Computed values

TiSiO2F4 in Cmme, #67 by DFT-HSE06 -> V/N 19.3 Å³ per atom
NdTiO2N in P212121 by HSE06+D3 -> V/N 11.6 Å³ per atom
Nb5GaGe3 in P63/mcm, #193 by DFT-r2SCAN -> V/N 16.4 Å³ per atom
Sr8ZrTi6TeO24 in P1 by r2SCANh -> V/N 12.6 Å³ per atom
La2Pd2O5 in P42/m, #84 by DFT-HSE06 -> V/N 14.0 Å³ per atom [experiment: volume = 14.05 Å³/atom (diffraction)]
RbBaSnNbO6 in F-43m, #216 by DFT-r2SCAN -> V/N 13.7 Å³ per atom
HfGe7O16 in P2, #3 by DFT-HSE06 -> V/N 16.9 Å³ per atom
NiTa24S49 in Cm, #8 by DFT-r2SCAN -> V/N 20.9 Å³ per atom
MnCo5Ga6 in Immm, #71 by DFT-r2SCAN -> V/N 12.1 Å³ per atom
PtSc2S4 in P-1 by DFT-r2SCAN -> V/N 20.5 Å³ per atom
Pd3CuIn4 in Im-3m, #229 by r2SCAN+rVV10 -> V/N 17.0 Å³ per atom
LaZr3N5 in P2/m, #10 by DFT-r2SCAN -> V/N 15.2 Å³ per atom
CsKSe2 in Pmc21 by r2SCAN+rVV10 -> V/N 33.9 Å³ per atom
WMo6Be6B8 in P63/m, #176 by DFT-r2SCAN -> V/N 9.2 Å³ per atom
Ca2Rh6B in Fm-3m, #225 by DFT-PBEsol -> V/N 14.7 Å³ per atom
copper(I) phosphate (Cu3PO4) in P-3m1, #164 by DFT-r2SCAN -> V/N 11.4 Å³ per atom
Nb2AuC in R-3m, #166 by DFT-r2SCAN -> V/N 15.0 Å³ per atom
Zr3Ti3W4Se9S11 in P3, #143 by r2SCAN+rVV10 -> V/N 21.8 Å³ per atom
Cu16Al16SiTe16S15 in P1, #1, without spin polarization by B3LYP -> V/N 24.1 Å³ per atom
MgV3O7 in Pnma by r2SCAN+U -> V/N 12.0 Å³ per atom
GeMo3O8 in P63mc, #186 by DFT-HSE06 -> V/N 11.5 Å³ per atom
Sn2(CN2)3 in R-3c, #167 by DFT-r2SCAN -> V/N 15.9 Å³ per atom
ThNbC2 in Pnma, #62 by DFT-PBEsol -> V/N 14.7 Å³ per atom
V2F9 in Cc by r2SCAN+U+rVV10 -> V/N 11.9 Å³ per atom